Calculated properties

We ran PBE+D3 on Zn4Cd3MgO8 (No. 6) (remark: doubtful: it includes the strain energy of another functional's geometry) and found that its formation energy per atom is -1.41 eV/atom.
When Pd2CuSn (P-6m2) is calculated with r²SCAN, the D_calc is 9.106 g/cc, the mean nearest-neighbour (NN) spacing is 2.618 Å, the unit cell dimension a is 3.871 Å, the c-axis length is 5.552 Å and the ⟨d⟩ from the Pd site to its 8 NNs is 2.667 Å. In experiments on Pd2CuSn (cabriite, Pmmm), the density is 11.1 g/cm³ (directly measured, natural mineral).
When YSc4N5 (No. 166) is calculated with PET-MAD-S 1.6 (machine-learned potential) (remark: without LO-TO splitting), the highest optical phonon frequency at Γ is 645 cm⁻¹.
We ran MACE-MPA-0 (machine-learned potential) on lithium bismuthate (LiBiO3) (No. 148) and found that its elastic stiffness coefficient c11 is 149.5 GPa, its elastic stiffness coefficient c12 is 69.42 GPa, its elastic stiffness coefficient c13 is 13.40 GPa, its elastic stiffness coefficient c33 is 71.81 GPa and its elastic stiffness coefficient c44 is 0.65 GPa.
When berlinite AlPO4 (P3121) is calculated with optB88-vdW (remark: doubtful), the directional harmonic mean hole mass ⟨1/m_h*⟩⁻¹ is 3.864 m_0.
We ran LDA on NbSnPb2O6 (No. 123) (at 10 gigapascals) and found that its V/N is 12.5 A^3/atom.
When In5AsSb4 (R3m) is calculated with GGA-PBE (remark: doubtful), the electronic density of states near the Fermi level (within about 0.2 eV) is 0.038 states/eV per atom.
We ran rev-vdW-DF2 on 1T-NbSe2 (P-3m1) (-2% biaxial strain in the (0001) plane) and found that its V/N is 21.4 A^3/atom. When unstrained NbSe2 (P-6m2) is measured, the volume is 21.56 Å³/atom (diffraction).